First-principles data

formula, space group, case, experiment, theory, remark, result
α-MoSi2, I4/mmm, -1.5% biaxial strain in the (110) plane, -, MACE-MPA-0 (machine-learned potential), -, "energy relative to the unstrained cell 11.31 meV/atom; mean in-plane stress, positive in tension -9.136 GPa"
V2RuFe, P4/mmm, -, -, DFT-PBEsol, -, volume 12 Å³ per atom
CrN, I4/mmm, -, "CrN (phase not stated): ordered moment 2.36 μB (for Cr, 4.2 K, low-temperature distorted phase, neutron diffraction)", DFT-PBEsol, -, largest spin moment on one atom 2.132 μB
Al₃PAsSb, Cm, +3% biaxial strain in the (001) plane, -, DFT-PBEsol, doubtful, mean electronic relative permittivity 10.51
RuMgO₃, R-3, -, -, SevenNet-l3i5 (machine-learned potential), -, volume 11 Å³ per atom
hexagonal Gd₂O₃, -, -1.5% uniaxial strain along [1-100], -, optB86b-vdW+U, -, largest spin moment on one atom 6.842 μB
α-quartz SiO₂, P3₂21, -1.2% uniaxial strain along [0001], "unstrained SiO2 (quartz, P3121): static permittivity 4.6 (298 K, at 1 MHz)", DFT-PBE, -, static permittivity 5
Au, Fm-3m, -, "volume 16.88 Å³/atom (293 K, diffraction)", optB86b-vdW, -, volume 17 Å³ per atom